Simulation summary

| formula | space group | system | theory | bulk modulus [GPa] | measured |
|---|---|---|---|---|---|
| HfWTi2Si4 | Pm | - | PET-OMAD-S (machine-learned potential) | 165 | - |
| In6AlP3Sb4 | R3m | - | PBEsol | 52 | - |
| HfZr3N4 | Cmmm | - | MACE-MPA-0 (machine-learned potential) | 257 | - |
| SnSi3 | P-4m2 | in the unit cell of GeSi3 | PBE | 116 | - |
| tin(II) telluride | Fm-3m | in the unit cell of GeTe | LDA | 99 | unstrained SnTe (Fm-3m): bulk modulus 37.8 GPa (isotropic average of measured elastic constants) |
| Pt2CoNi | P2/m | - | EAM (force field) | 222 | - |
| Hf4Ru2BN | P-3m1 | - | MACE-MPA-0 (machine-learned potential) | 145 | - |
| Sc2AlN3 | C2/m | - | PET-OMat-S (machine-learned potential) | 210 | - |